Cs2 Fe1 S4 V1 in No. 70
functional: r2SCAN+rVV10
ΔE to next VB (same spin): 0.00 eV

Fe3 Nb2 Ru1 in No. 166
functional: DFT-r2SCAN
electric field gradient V_zz at Ru: -2.84 ×10²¹ V/m²
Ru quadrupolar asymmetry parameter η_Q: 0.00
magnitude of C_Q(Ru): 31.6 MHz
highest Ru NQR frequency: 9.48 MHz

Au1 La1 Se3 Sr1 in No. 63
functional: r2SCAN+rVV10
mean Bader effective charge Q_B of Sr: 1.54 e
mean Bader effective charge Q_B of La: 1.82 e
mean Bader effective charge Q_B of Au: -0.26 e
mean Bader effective charge Q_B of Se: -1.03 e

C3 Fe3 Sc2 V4 in No. 15
functional: DFT-r2SCAN
mean Bader effective charge Q_B of Sc: 1.61 e
mean Bader effective charge Q_B of V: 1.14 e
mean Bader effective charge Q_B of Fe: -0.81 e
mean Bader effective charge Q_B of C: -1.79 e

Se4 Ta1 Ti1 in No. 12
functional: r2SCAN+rVV10
titanium 3d occupation number per atom: 2.7
occupied Ti 3d band centre relative to E_F: -3.01 eV
tantalum 5d occupation number per atom: 3.8
selenium 4p occupation number per atom: 4.4
occupied Se 4p band centre relative to E_F: -3.49 eV

Ti2VSb in P42/mmc
functional: r2SCAN + spin-orbit coupling
anisotropy constant K: -0.15 MJ/m³
MAE: -0.064 meV per magnetic atom

SrMgH4 in Cmc21
functional: r2SCAN + spin-orbit coupling
energy separation of the spin-split valence bands: 0.00 meV
spin splitting Δ_CB: 3 meV

Cl6 K2 Mn1 Tl2 in No. 12
functional: DFT-HSE06
theoretical minimum direct band gap: 4.43 eV
theoretical E_g (with SOC): 4.12 eV

B2 Ba2 Fe2 Mg1 O18 P4 in No. 2
functional: r2SCAN+U
hole effective mass along the a axis: 17 m0

La1 Sc3 Zn2 in No. 123
functional: DFT-r2SCAN
average atomic basin volume of lanthanum from Bader analysis: 35.1 Å3
average atomic basin volume of scandium from Bader analysis: 15.2 Å3
average atomic basin volume of zinc from Bader analysis: 26.8 Å3

Au7 Ga1 Sb2 Sn2 in No. 139, Mössbauer signal from 119Sn nuclei
functional: DFT-r2SCAN
isomeric shift of Sn referred to CaSnO3 or SnO2: 2.23 mm/s
nuclear quadrupole splitting of Sn: 1.21 mm/s
electric field gradient V_zz at Sn: -14.6 ×10²¹ V/m²
Sn quadrupolar asymmetry parameter η_Q: 0.00

Cu2MgSbS4 in I-42m
functional: DFT-r2SCAN
worst-axis resistivity scaling figure of merit ρ_0 × λ: 62.9 ×10⁻¹⁶ Ω m²

Ge4 La2 Pt1 Rh1 in No. 38
functional: DFT-r2SCAN
bulk elastic modulus: 107 GPa

GaGeSb in P-3m1
functional: r2SCAN+rVV10
reflectance at a wavelength of 450 nm: 46 %
reflectance at a wavelength of 550 nm: 43 %
reflectance at a wavelength of 633 nm: 43 %
reflectance at a wavelength of 650 nm: 43 %

Mn6FeIr in P4/mmm
functional: DFT-r2SCAN
Fe-site μ_spin magnitude (incl. SOC): 2.60 Bohr magnetons
Ir-site μ_spin magnitude (incl. SOC): 0.19 Bohr magnetons
net spin magnetisation including spin-orbit coupling: 8.92 μB per formula unit

HAsTeO5 in P21/c
functional: r2SCAN+rVV10
electron effective mass along b: 0.38 m0
electron effective mass m_e* at 21° from a: 1.4 m0
conduction-band effective mass at 9° from [101]: 6.1 m0

C3H4KN7O in No. 4
functional: r2SCAN+rVV10 shifted to the HSE06 gap
energy at which direct absorption first reaches 1 per micrometre: 5.34 eV
theoretical optical absorption onset relative to E_g: 0.08 eV
energy at which direct absorption first reaches 10 per micrometre: 5.34 eV
coefficient of direct absorption for 589 nm light: 0.00 per μm
photovoltaic efficiency limit of a 0.5 μm film from direct optical transitions: 0.0 %

Ge3 Ir4 La2 Sc1 in No. 115
functional: DFT-r2SCAN
remark: metallic, and in good metals electrons carry most of the heat
B/G: 2.83
v_l: 4.40 km/s
v_t: 2.16 km/s
average acoustic velocity: 2.42 km/s
Θ_D: 269 K
κ_ph,min: 0.68 W/mK

Ge2 Mn1 O6 Sr1 in No. 15
functional: r2SCAN+U
net magnetization: 0.0 μ_B/atom

SrAcZn2 in Fm-3m
functional: DFT-r2SCAN
actinium 6d occupation number per atom: 3.2
occupied Ac 6d band centre relative to E_F: -1.65 eV
actinium 5f occupation number per atom: 0.5
occupied Ac 5f band centre relative to E_F: -1.40 eV
zinc 3d occupation number per atom: 10
occupied Zn 3d band centre relative to E_F: -7.20 eV

Mo1 W5 in No. 65
functional: DFT-r2SCAN
DOS at the Fermi level (SOC included): 0.37 per eV per atom

Cl5 In1 Mn1 Pb1 in No. 15
functional: r2SCAN+U+rVV10
Mn-site μ_spin magnitude (incl. SOC): 4.34 Bohr magnetons

Co1 Ge1 Li1 O4 in No. 74
functional: r2SCAN+U
hull distance: 0.0 meV/atom
theoretical density: 5.16 g/cm3

Hg1 I6 Pa1 Tl2 in No. 146
functional: r2SCAN+rVV10
Pa magnetic moment: 1.03 Bohr magnetons

K2B4O5(OH)4 in Pbcn
functional: DFT-r2SCAN
volume per atom: 11 Å3/atom
measured: volume 10.72 Å³/atom (296 K, diffraction)

Ga1 Ir4 Zn2 Zr1 in No. 123
functional: DFT-r2SCAN
gallium 4s occupation number per atom: 1.2
occupied Ga 4s band centre relative to E_F: -7.98 eV
gallium 4p occupation number per atom: 2.6
occupied Ga 4p band centre relative to E_F: -4.60 eV

Cl8 Mn3 Na2 in No. 166
functional: r2SCAN+U shifted to the HSE06 gap
energy at which direct absorption first reaches 1 per micrometre: 5.89 eV
theoretical optical absorption onset relative to E_g: 0.92 eV
energy at which direct absorption first reaches 10 per micrometre: 6.65 eV
coefficient of direct absorption for 589 nm light: 0.00 per μm
photovoltaic efficiency limit of a 0.5 μm film from direct optical transitions: 0.0 %

Sc2Ni2Si in Immm
functional: DFT-r2SCAN
stiffness coefficient c44: 27.9 GPa
stiffness coefficient c55: 22.8 GPa
stiffness coefficient c66: 89.2 GPa

As1 Fe1 N1 Pa1 in No. 129
functional: DFT-r2SCAN
solar absorptance α_s (opaque): 53 %
T_vis of a 10 nm film: 38 %
bandwidth of hyperbolic dispersion: 0.00 eV
average interband ε₂ between 800 and 2500 nm: 21

Cs2CuMnBr6 in P4/nmm
functional: r2SCAN+U+rVV10
electric field gradient V_zz at Cu: -8.74 ×10²¹ V/m²
Cu quadrupolar asymmetry parameter η_Q: 0.00
magnitude of C_Q(Cu): 46.5 MHz
highest Cu NQR frequency: 23.2 MHz
electric field gradient V_zz at Mn: -5.74 ×10²¹ V/m²
Mn quadrupolar asymmetry parameter η_Q: 0.00

Rh1 Y2 Zn1 in No. 11
functional: DFT-r2SCAN
stiffness coefficient c44: 22.4 GPa
stiffness coefficient c55: 19.0 GPa
stiffness coefficient c66: 30.5 GPa
stiffness coefficient c15: 3.5 GPa
stiffness coefficient c25: -0.3 GPa
stiffness coefficient c35: 3.6 GPa

La1 O20 Zr9 in No. 1
functional: DFT-r2SCAN
G-modulus: 73.2 GPa
modulus of elasticity: 196 GPa
Poisson ratio (ν): 0.34
theoretical density: 5.97 g/cm3
bulk modulus (K): 197 GPa
A^U: 1.5